{"compound": "Nb₈Pd", "space_group": "I4/mmm", "method": "MACE-MPA-0 (machine-learned potential)", "G_VRH [GPa]": 33.43, "Young's modulus (Voigt–Reuss–Hill average) [GPa]": 94.37, "elastic stiffness constant C11 [GPa]": 257.5, "elastic stiffness constant C12 [GPa]": 143.3, "elastic stiffness constant C13 [GPa]": 137.7, "elastic stiffness constant C33 [GPa]": 247.3}
{"compound": "SrTiPt₂Sn", "space_group": "I-4m2", "method": "PBEsol", "DOS within ~0.2 eV of EF [states/eV per atom]": 0.723, "G_VRH [GPa]": 31.09, "Young's modulus (Voigt–Reuss–Hill average) [GPa]": 85.49, "elastic stiffness constant C11 [GPa]": 137.8, "elastic stiffness constant C12 [GPa]": 89.58, "elastic stiffness constant C13 [GPa]": 100.5}
{"compound": "InAl₃P₂Sb₂", "space_group": "Cm", "method": "r²SCAN+SOC", "remark": "doubtful: it includes the strain energy of another functional's geometry", "ΔHf [eV/atom]": -0.4}
{"compound": "Hf₃TiCN₃", "space_group": "P4/mmm", "system": "with the lattice vectors of Hf₃ZrCN₃", "method": "HISS", "DOS within ~0.2 eV of EF [states/eV per atom]": 0.256}
{"compound": "V4As2CN", "space_group": "P-3m1", "system": "on the lattice of V4Au2CN", "method": "HSE06", "DOS within ~0.2 eV of EF [states/eV per atom]": 0.803}
{"compound": "Ti2GaN", "space_group": "P63/mmc", "method": "MS-B86bl", "cell volume per atom [A^3/atom]": 13}
{"compound": "TiGa₂", "space_group": "Cmmm", "method": "PET-OMat-S (machine-learned potential)", "remark": "doubtful: the cells may differ in a second way, such as a distortion that only some of them made, so their differences needn't come from the stated change", "cell volume per atom [A^3/atom]": 16}
{"compound": "CdIn₄Sb₄S", "space_group": "R3m", "method": "HSE06", "remark": "doubtful: the gap is so narrow that the bands may be inverted", "electron effective mass m* [m_0]": 0.03}
{"compound": "cubic BN", "system": "+2.4% uniaxial strain parallel to [001]", "method": "r2SCAN", "strain energy [meV atom⁻¹]": 7.753, "uniaxial normal stress (compression negative) [GPa]": 18.18}
{"compound": "CdZnSSe", "space_group": "P3m1", "system": "-2.4% biaxial strain in (0001), no Poisson relaxation", "method": "LDA", "strain energy [meV atom⁻¹]": 13.95, "mean in-plane stress σ∥ (positive = tensile) [GPa]": -4.130}
{"compound": "Mg4S3O5", "space_group": "R3", "method": "LDA", "remark": "doubtful", "reciprocal of the direction-averaged inverse hole effective mass [m_0]": 3.042}
{"compound": "YPt₃Ge", "space_group": "P4mm", "method": "r2SCAN", "unit cell dimension a [Å]": 4.031, "c-axis lattice parameter [Å]": 5.732, "density ρ [g cm⁻³]": 13.31, "avg. NN distance rNN [Å]": 2.507}
{"compound": "vacancy-ordered double perovskite Cs₂HfBr₆", "method": "DD-r²SCANH+SOC", "computed direct band gap [eV]": 5.807}
{"compound": "HgTl₂Cl₂", "space_group": "I4/mmm", "method": "LDA", "computed direct band gap [eV]": 2.443}
{"compound": "ScBiS₃", "space_group": "R3c", "method": "mTASK", "reciprocal of the direction-averaged inverse hole effective mass [m_0]": 1.100}
{"compound": "FeNi₂Ag", "space_group": "R-3m", "method": "r2SCAN", "remark": "without LO-TO splitting", "highest-frequency Γ mode without LO–TO splitting [cm-1]": 296}
{"compound": "SrCaMg₄P₂As₂", "space_group": "Cm", "method": "r2SCAN", "mean clamped-ion dielectric constant": 7.234, "isotropically averaged refractive index n(λ → ∞)": 2.689}
{"compound": "rutile SnO₂", "space_group": "P4₂/mnm", "system": "biaxial ε∥ = -1.2%, (100) plane", "method": "rigid-ion Morse (force field)", "remark": "without LO-TO splitting", "highest-frequency Γ mode without LO–TO splitting [cm-1]": 868, "experimental value": "unstrained SnO2 (P42/mnm): highest zone-centre phonon = 781 cm⁻¹ (Raman)"}
{"compound": "W₈Hg", "space_group": "I4/mmm", "method": "PBEsol", "cell volume per atom [A^3/atom]": 16}
{"compound": "Hf2Si3Ge5", "space_group": "R3m", "method": "PET-OMat-S (machine-learned potential)", "ΔHf [eV/atom]": 0.3}
{"compound": "Ca₃GeN₃", "space_group": "R-3", "method": "PBEsol", "electron effective mass m* [m_0]": 0.89}
{"compound": "BaCaBiSbO₆", "space_group": "R3", "method": "MACE-MPA-0 (machine-learned potential)", "bulk modulus [GPa]": 113}
{"compound": "HfZr3Au2", "space_group": "P4mm", "method": "vdW-DF-cx", "cell volume per atom [A^3/atom]": 20}
{"compound": "Cu2HgSiSe2Te2", "space_group": "C2", "method": "r2SCAN", "remark": "doubtful: the gap is so narrow that the bands may be inverted", "reciprocal of the direction-averaged inverse hole effective mass [m_0]": 0.111}